Within HSE06 hybrid DFT, B2 Cs1 Nb1 O6 (Pmn2₁) is found to have a calculated least direct gap of 5.08 eV.

Rb2CaCl4 (I4/mmm) was studied in HSE06 hybrid DFT, where its calculated least direct gap equals 6.39 eV.

H1 In1 O2 (Pmn2₁) was studied in r²SCAN+rVV10, where its calculated least direct gap equals 2.58 eV. When it is measured, the optical gap is 3.7 eV (at an unstated temperature, by diffuse reflectance, on a powder).

Ge1 Pb1 Se4 Sr1 (Ama2) was studied in r²SCAN+rVV10, where its calculated least direct gap equals 1.94 eV.

Within HSE06 hybrid DFT, β-BiI is found to have a calculated least direct gap of 1.19 eV. Experimentally, it has a band gap of 0.14 eV (ARPES on cleaved).

I2 N1 O2 Rb3 (C2) was studied in r²SCAN+rVV10, where its calculated least direct gap equals 3.21 eV.

Li2 Mg1 S2 (P-3m1) was studied in HSE06 hybrid DFT, where its calculated least direct gap equals 4.89 eV, its density equals 2.13 g/cm³ and its energy above competing phases equals 20 meV/atom.

Ac1 N3 Zn3 (P6₃/m) was studied in HSE06 hybrid DFT, where its calculated least direct gap equals 1.49 eV, its density equals 7.14 g/cm³ and its energy above competing phases equals 5 meV/atom.